DFT results

CdSr$_2$As$_2$ (Cmc2$_1$, #36) by HSE06 => mean atomic volume 29.1 Å3/atom [measured: volume = 28.52 Å³/atom (150 K, diffraction)]
Mn$_3$O$_4$ (I4$_1$/amd, #141) by HSE06 => mean atomic volume 11.2 Å3/atom [measured: volume = 11.21 Å³/atom (diffraction)]